{"compound": "AlOCl", "space_group": "Pmmn", "expt.": "volume 16.71 Å³/atom (diffraction)", "method": "r²SCAN+rVV10", "atomic volume [Å^3/atom]": 15}
{"compound": "Br2Cl6HfI4Mo6S14", "space_group": "C2/m", "method": "r²SCAN+D4", "formation energy from the elements [eV atom⁻¹]": -0.9}